Simulation summary

Formula  Space group  Case  experimental value  Method  Remark  Result
monoclinic Ba2ZnO2BrCl  Cm  -  -  DFT (r2SCAN)  -  volume 24 Å³ per atom
tetragonal In4BiSb3  I4mm  at 2 GPa  -  r2SCAN+D4  -  electronic density of states near the Fermi level (within about 0.2 eV) 0.263 states/eV per atom
trigonal ReTiMoS6  P3m1  -  -  rVV10  without LO-TO splitting  highest-frequency Γ mode without LO–TO splitting 430 cm^-1
tetragonal K2SbO3F  I4mm  -  -  SevenNet-0 (machine-learned potential)  -  bulk modulus B0 66 GPa
tetragonal RhPdZnAl  P4mm  +3% uniaxial strain along [110], other dimensions held  -  DFT (PBEsol)  -  electronic density of states near the Fermi level (within about 0.2 eV) 0.300 states/eV per atom; average Fermi velocity 6.041 10⁵ m/s; strain energy Es 11.16 meV/atom; uniaxial tensile stress (negative in compression) 8.457 GPa
rhombohedral FePb3SeTe3  R3m  -  -  PBEsol+DMFT  not the ground state  largest paramagnetic-state d-shell local moment at long times 3.134 μB; instantaneous d-shell moment (maximum over sites) 3.198 μB
AlBN2  P3m1  -  -  WC  -  computed minimum direct energy gap 4.988 eV
Hf2MnVPt4  Cmmm  -  -  AM05  -  computed band gap 0.0 eV
tetragonal YSi2NbO8  I-4m2  -  -  sX-LDA  -  computed minimum direct energy gap 4.205 eV
trigonal Ga3Al3Sb5As  P3m1  -  -  DFT (PBEsol)  -  bulk modulus B0 55 GPa
tetragonal TiCrRu6  P4/mmm  -  -  DFT (PBEsol)  -  ΔHf 0.0 eV/atom
trigonal CdS  P3_221  -  CdS (F-43m): volume 24.81 Å³/atom (diffraction)  optB86b-vdW  doubtful  volume 20 Å³ per atom
hexagonal Hf3IrAl3Si2  P-62m  -  -  hybrid DFT (HSE06)  -  computed band gap 0.0 eV
orthorhombic MgHgTe2  Amm2  -  -  SOGGA  -  volume 33 Å³ per atom
cubic NbRuAs  F-43m  -  -  DFT (PBEsol)  doubtful: the gap is so narrow that the bands may be inverted  electron effective mass 0.28 mₑ
monoclinic CuAgSiSe3  P2_1  -  -  B3LYP  -  bulk modulus B0 48 GPa
D03 Cu3Al  -  -  -  DFT (PBEsol)  -  lowest q = 0 optical phonon frequency ν_opt (minus sign if imaginary) 161.7 cm^-1
trigonal ZrHf2SSe5  P3m1  -  -  DSH  -  computed minimum direct energy gap 1.849 eV
triclinic InPO2S2  P1  -  -  WC  -  ΔHf -1.2 eV/atom
cinnabar-type HgSe  -  -  HgSe (F-43m): band gap 0.0 eV (zero-gap material)  LAK  -  computed band gap 1.5 eV
monoclinic Cd2ICl5  C2  -  -  hybrid DFT (HSE06)  -  electron effective mass 1.33 mₑ
In2Al4Se5S  Cm  -  -  r2SCAN+D3(BJ)  -  volume 26 Å³ per atom
monoclinic Mo2SSe3  C2/m  -  -  r2SCAN+rVV10  -  ΔHf -0.6 eV/atom
cubic Fe3Si  Fm-3m  -  volume 11.34 Å³/atom (diffraction)  DFT (PBEsol)  -  volume 11 Å³ per atom
trigonal Sc2GaAlN4  P3m1  -  -  TASK  -  computed band gap 3.9 eV
zincblende InSb  F-43m  at 3 GPa  InSb (zincblende, F-43m) at ambient pressure: band gap 0.18 eV (298 K)  hybrid DFT (HSE06)  -  computed minimum direct energy gap 0.694 eV
monoclinic AgCuCdGeSe2S2  C2  -  -  SOGGA  -  alloy formation enthalpy from the I-4 parent compounds AgCuCdGeSe4 and AgCuCdGeS4 5.189 meV/atom
Sc2Au2ZnCu  I4/mmm  -  -  PET-MAD-S 1.6 (machine-learned potential)  -  lowest q = 0 optical phonon frequency ν_opt (minus sign if imaginary) 33.71 cm^-1
tetragonal NaLi3Se2  P-4m2  on the lattice of NaLi3Te2  -  hybrid DFT (HSE06)  -  computed minimum direct energy gap 3.104 eV
wurtz-stannite MgCu2SiSe4  -  -  -  r2SCAN+D3(BJ)-ATM  -  computed minimum direct energy gap 1.404 eV
trigonal Ge3Si2C  P3m1  -1% biaxial strain in the (10-10) plane  -  DFT (PBEsol)  without LO-TO splitting  highest-frequency Γ mode without LO–TO splitting 752 cm^-1
monoclinic Zn7Sn3  C2/m  -  -  DFT (PBEsol)  -  lowest q = 0 optical phonon frequency ν_opt (minus sign if imaginary) 20.03 cm^-1